Calculated properties

Crystal & Symmetry & System & Method & Remark & Result & experiment \\
\hline
Mg4La5Ag & P4/mmm & - & r2SCAN meta-GGA & - & lattice parameter a 3.957 Å; lattice parameter c 19.60 Å & - \\
CdRb$_4$P$_2$ & R$\bar{3}$m & Ba$_{\mathrm{Rb}}$ (9-fold site), 1/16 substitution & r2SCAN meta-GGA & - & lattice parameter a 5.920 Å; lattice parameter c 28.11 Å; average distance from the impurity site to the 9 nearest atoms 3.659 Å; per-atom volume change ΔV/V$_0$ -0.123 % & - \\
ZrAu$_3$NaTe$_4$ & P$\bar{4}$3m & - & r2SCAN meta-GGA & - & lattice parameter a 6.549 Å & - \\
Sn$_2$Hf$_3$S$_7$Se$_3$ & P3m1 & Bi$_{\mathrm{Se}}$ (site 1 of 3), 1/9 substitution & r2SCAN+D3(BJ) & - & lattice parameter a 3.687 Å; lattice parameter c 30.69 Å; average distance from the impurity site to the 3 nearest atoms 2.790 Å; per-atom volume change ΔV/V$_0$ 2.100 % & - \\
MnCrO$_4$ & Cmcm & - & r2SCAN meta-GGA & not the ground state & lattice parameter a 5.561 Å & a = 5.588, b = 8.457, c = 6.521 Å (298 K, diffraction, on the paper's own axes) \\
Ga$_4$ZnCu$_3$Ca$_2$ & P$\bar{4}$m2 & - & r2SCAN meta-GGA & - & lattice parameter a 4.171 Å; lattice parameter c 10.18 Å & - \\
MgScGa & P63/mmc & - & r2SCAN meta-GGA & - & lattice parameter a 4.755 Å; lattice parameter c 5.876 Å; mass per unit volume 4.011 g/cm^3; ⟨d$_{NN}$⟩ 2.810 Å; shortest interatomic contact 2.745 Å & - \\
Bi$_2$Mg$_2$NaRb & P4mm & Be$_{\mathrm{Mg}}$, 1/8 substitution & r2SCAN meta-GGA & - & lattice parameter a 4.766 Å; lattice parameter c 8.783 Å; average distance from the impurity site to the 4 nearest atoms 2.818 Å; per-atom volume change ΔV/V$_0$ -1.777 % & - \\
BSe & - & C$_{\mathrm{B}}$ in a sheet, 1/32 substitution & r2SCAN meta-GGA & - & lattice parameter a 3.245 Å; vertical height h between the lowest and highest atoms 3.587 Å; mean distance between the dopant and the closest atom 1.623 Å; relative change in area per atom 0.077 % & - \\
Zn$_7$MgS$_7$Se & P3m1 & As$_{\mathrm{S}}$ (site 6 of 7), 1/21 substitution & r2SCAN meta-GGA & - & lattice parameter a 3.857 Å; lattice parameter c 25.40 Å; average distance from the impurity site to the 4 nearest atoms 2.401 Å; per-atom volume change ΔV/V$_0$ 0.608 % & - \\
WHfO$_5$ & Pm & - & r2SCAN meta-GGA & - & lattice parameter a 6.405 Å; lattice constant b 3.775 Å; lattice parameter c 7.418 Å; mass per unit volume 8.193 g/cm^3; ⟨d$_{NN}$⟩ 1.892 Å; cell angle beta (conventional cell) 91.49 ° & - \\
Ga$_4$In$_3$P$_7$ & R3m & Si$_{\mathrm{P}}$ (site 4 of 7), x_Si = 4.76% & r2SCAN meta-GGA & - & lattice parameter a 3.995 Å; lattice parameter c 68.80 Å; average distance from the impurity site to the 4 nearest atoms 2.409 Å; per-atom volume change ΔV/V$_0$ 0.328 % & - \\
epsilon-Fe$_3$Ge & - & Li$_{\mathrm{Ge}}$, 1/6 substitution & r2SCAN meta-GGA & - & lattice parameter a 5.175 Å; lattice parameter c 4.213 Å; average distance from the impurity site to the 12 nearest atoms 2.586 Å; per-atom volume change ΔV/V$_0$ -0.215 % & - \\
FeSr$_2$O$_3$Cl & P4/nmm & N$_{\mathrm{O}}$ (next to 1 Fe), x_N = 16.7% & r2SCAN meta-GGA & - & lattice parameter a 3.933 Å; lattice parameter c 14.36 Å; mean distance between the dopant and the closest atom 1.743 Å; per-atom volume change ΔV/V$_0$ -0.164 % & - \\
Al$_2$Ag$_2$S$_3$Se & C2 & Cd$_{\mathrm{Ag}}$, 1/8 substitution & r2SCAN meta-GGA & - & lattice parameter a 11.90 Å; lattice constant b 5.749 Å; lattice parameter c 5.918 Å; average distance from the impurity site to the 4 nearest atoms 2.742 Å; per-atom volume change ΔV/V$_0$ 0.822 % & - \\
Cu$_6$PtRh & P4/mmm & Ni$_{\mathrm{Rh}}$, 1/4 substitution & r2SCAN meta-GGA & - & lattice parameter a 3.661 Å; lattice parameter c 7.285 Å; average distance from the impurity site to the 12 nearest atoms 2.539 Å; per-atom volume change ΔV/V$_0$ -0.913 % & - \\
PbInBa$_2$P & - & (010) film, thickness ≈ 10 Å, indices referred to the ordered cell & DFT (PBEsol) & - & lattice parameter a 8.031 Å; lattice constant b 9.777 Å; ⟨d$_{NN}$⟩ 2.822 Å; vertical height h between the lowest and highest atoms 7.607 Å & - \\
SiO2 & P1 & Be substituting for Si (site 2 of 4), 1 in 8 & r2SCAN meta-GGA & - & lattice parameter a 4.766 Å; lattice constant b 7.041 Å; lattice parameter c 7.231 Å; average distance from the impurity site to the 4 nearest atoms 1.606 Å; per-atom volume change ΔV/V$_0$ -1.858 % & - \\
SnFe$_6$Si & P4/mmm & Mn$_{\mathrm{Fe}}$ (8-fold site), 1/24 substitution & DFT (PBEsol) & - & lattice parameter a 3.973 Å; lattice parameter c 5.943 Å; average distance from the impurity site to the 8 nearest atoms 2.407 Å; per-atom volume change ΔV/V$_0$ -0.166 % & - \\
D022 VPt3 & I4/mmm & Ir substituting for V, 12.5% Ir & r2SCAN meta-GGA & - & lattice parameter a 3.865 Å; lattice parameter c 7.901 Å; average distance from the impurity site to the 12 nearest atoms 2.776 Å; per-atom volume change ΔV/V$_0$ 0.160 % & - \\
WZrN$_2$ & P$\bar{6}$m2 & - & r2SCAN meta-GGA & - & lattice parameter a 3.654 Å; lattice parameter c 4.414 Å & - \\
Cr$_2$NiTe$_4$ & I4$_1$/amd & - & DFT (PBEsol) & - & lattice parameter a 7.679 Å; lattice parameter c 10.88 Å & - \\
Ti$_2$NbSi$_2$C$_5$ & P3m1 & N$_{\mathrm{C}}$ (next to 3 Si and 1 Ti), 1/15 substitution & r2SCAN meta-GGA & - & lattice parameter a 3.216 Å; lattice parameter c 13.57 Å; average distance from the impurity site to the 4 nearest atoms 1.984 Å; per-atom volume change ΔV/V$_0$ -0.648 % & - \\
H$_2$MnAsO$_5$ & C2/c & - & HSE06 hybrid DFT & not the ground state & lattice parameter a 6.980 Å; lattice constant b 7.919 Å; lattice parameter c 7.528 Å & - \\